First-principles data

Compound; Symmetry; Case; lab value; Theory; Remark; Result
AuPt; P4/mmm, tetragonal; -1% biaxial strain in the (110) plane; -; PBEsol; -; lowest optical phonon at the zone centre (negative if imaginary) 105.3 cm⁻¹
Pt2GeSi; P21/m; -; -; PET-OMat-S (machine-learned potential); -; bulk modulus 154 GPa
AuTlS2; P6_3/mmc, hexagonal; -; -; SevenNet-0 (machine-learned potential); -; volume 23.0 Å³ per atom
MgZnHf2O6; R3; +1% biaxial strain in the (11-20) plane; -; PET-OMat-S+D3(BJ) (machine-learned potential); -; "energy relative to the unstrained cell 2.089 meV/atom; mean in-plane stress, positive in tension 2.846 GPa"
InAuO3; C2/c, monoclinic; -2% biaxial strain in the (010) plane; -; PBE; doubtful; hole mass (harmonic mean over directions) 1.737 m_e
orthorhombic VCrO4; Cmcm, orthorhombic; -0.5% uniaxial strain along [001]; unstrained VCrO4 (Cmcm): volume 11.38 Å³/atom (diffraction); PET-OMat-S (machine-learned potential); -; volume 12.2 Å³ per atom
GaIn2ScO6; R3, rhombohedral; -; -; HSE06; -; theoretical smallest direct gap 3.789 eV
VTi2TaSi4; Pmmm, orthorhombic; -3.6% biaxial strain in the (001) plane, other dimensions held; -; PBEsol; -; density of states within about 0.2 eV of the Fermi level 0.524 states/eV per atom
NiAu2ScO4; P-3m1, trigonal; -; -; r2SCAN; "not the ground state; doubtful: it includes the strain energy of another functional's geometry"; formation energy -1.59 eV per atom
Ni3Pt3FeTi; P-4m2, tetragonal; -; -; MACE-MPA-0 (machine-learned potential); -; bulk modulus 222 GPa
GaAuOTe; R3m, rhombohedral; at 2 GPa; -; r2SCAN; doubtful; mean Fermi velocity 10.03 10⁵ m/s
TaGaBa2O6; Fm-3m, cubic; -; -; r2SCAN; -; volume 13.1 Å³ per atom
Sb2SeTe2; -; freestanding sheet, +2% biaxial strain in its plane; -; HSE06@PBE; doubtful; ionization energy 5.36 eV
Hf2ZrSr3O9; P4/mmm, tetragonal; -3% biaxial strain in the (001) plane; -; PET-MAD-S 1.6 (machine-learned potential); -; volume 13.4 Å³ per atom
TiNbPbSrO6; I-4, tetragonal; -; -; SevenNet-l3i5 (machine-learned potential); -; volume 13.1 Å³ per atom
BiCd2; P6/mmm, hexagonal; -; -; PBE; doubtful; density of states within about 0.2 eV of the Fermi level 0.535 states/eV per atom
Zn3PbSe2Te2; Cm, monoclinic; -2.4% biaxial strain in the (010) plane; -; PBE+D3; -; "energy relative to the unstrained cell 4.492 meV/atom; mean in-plane stress, positive in tension -1.020 GPa"
baddeleyite TiO2; -; +3% biaxial strain in the (100) plane; -; HSE06; doubtful: it includes the strain energy of another functional's geometry; energy relative to the unstrained cell 13.60 meV/atom
Ni2FeMn; P4mm, tetragonal; -; -; PBE; -; magnetic moment 1.01 μB per atom
Hf2InLiO6; Pmm2, orthorhombic; at 6 GPa; -; PBEsol; doubtful; hole mass (harmonic mean over directions) 2.304 m_e
TlCl; Fm-3m, cubic; +1.5% uniaxial strain along [001]; unstrained TlCl (Pm-3m): volume 29.68 Å³/atom (diffraction); PBE; -; volume 35.0 Å³ per atom
Mo2HfC2Si; P3m1, trigonal; -; -; r2SCAN; doubtful: it includes the strain energy of another functional's geometry; formation energy -0.22 eV per atom
Ni2Pt2GeSi3; Pm, monoclinic; -2% uniaxial strain along [100]; -; PET-OMat-S (machine-learned potential); -; volume 14.0 Å³ per atom
CuAu-type GaInAs2; -; -; -; PET-OMat-S (machine-learned potential); -; volume 26.7 Å³ per atom
In2GaAlAs4; Pmm2; -1.6% biaxial strain in the (100) plane; -; PBEsol; -; volume 24.9 Å³ per atom
HVO2; Cmcm, orthorhombic; -; -; r2SCAN; -; "density of states within about 0.2 eV of the Fermi level 0.430 states/eV per atom; spin polarisation near the Fermi level 100 %; largest spin moment on one atom 1.893 μB"
GaAlP2; R3m; -; -; PBEsol; -; electron effective mass 0.32 electron masses
AlGa6InN8; Cm, monoclinic; +3% uniaxial strain along [100]; -; PET-OMAD-S (machine-learned potential); -; "energy relative to the unstrained cell 8.996 meV/atom; uniaxial stress, positive in tension 8.183 GPa"
AlGaInP3; P3m1, trigonal; -; -; optB88-vdW; -; electron effective mass 0.11 electron masses
GaAlIn2P3As; Amm2, orthorhombic; -; -; PBEsol; -; formation energy -0.30 eV per atom
HgZnCs4Cl8; Pm, monoclinic; -; -; r2SCAN+rVV10; -; electron effective mass 0.87 electron masses
ZrHfO4; R-3m, rhombohedral; -; -; PBEsol; -; electron effective mass 0.84 electron masses